DFT results

Mg3La2Co2 (space group C2/m, No. 12)
functional: MACE-MPA-0 (machine-learned potential)
E_form: -0.07 eV per atom

CdIn2GeN4 (space group I-42m, No. 121)
functional: HSE06 hybrid DFT
cell volume per atom: 14.3 Å^3/atom

Ba3TcO6 (space group C2/m, No. 12)
functional: PBEsol+DMFT
max. long-lived d moment (PM state): 0.789 μ_B
highest instantaneous on-site magnetic moment of the d electrons: 1.760 μ_B
mass enhancement m*/m: 1.788

anatase TiO2 (space group I41/amd), (101) surface, 10.5 Å film
functional: HSE12s
ionization energy: 8.86 eV
experiment: ionisation energy = 8.07 eV ((101) face, photoelectron spectroscopy)

Zr3Pd4 (space group R-3, No. 148)
functional: BEEF-vdW
DOS near EF (about ±0.4 eV): 0.893 states/eV per atom

Heusler Ni2CuSb, (110)-oriented surface, t_film = 8.3 Å
functional: DFT (PBEsol)
DOS near EF (about ±0.2 eV): 0.709 states/eV per atom

LaScNiP2 (space group P63mc, No. 186), neutral La vacancy, 30-atom simulation cell
functional: HSE06 hybrid DFT
DOS near EF (about ±0.4 eV): 0.310 states/eV per atom

PbSe (space group P63/mmc, No. 194), (11-20)-oriented surface, t_film = 4.2 Å
functional: r2SCAN meta-GGA
mean distance to the closest neighbouring atom: 2.836 angstrom
extent of the slab's atomic coordinates along the surface normal: 1.887 angstrom
smallest interatomic separation: 2.836 angstrom

ThNpO2Se2 (space group Imma, No. 74)
functional: DFT (PBEsol)
density: 10.25 g/cc
mean distance to the closest neighbouring atom: 2.556 angstrom
a-axis lattice constant: 5.535 angstrom
cell length b: 5.552 angstrom
lattice parameter c: 13.90 angstrom
mean Np–neighbor distance (4 nearest neighbors): 2.299 angstrom

LiRuO3 (space group C2/m, No. 12), O-site N (site 2 of 2), doped with 16.7% nitrogen
functional: WC
DOS near EF (about ±0.4 eV): 0.471 states/eV per atom

VRuCoSi3 (space group R3m, No. 160), neutral vanadium interstitial, 24-atom supercell, referenced to the pure elements
functional: OFR2
remark: doubtful: it includes the strain energy of another functional's geometry
formation energy: -1.53 eV

Mn2Ga5 (space group P4/mbm), (100) surface, 8.7 Å film
functional: SevenNet-l3i5 (machine-learned potential)
surface energy γ: 0.73 J/m²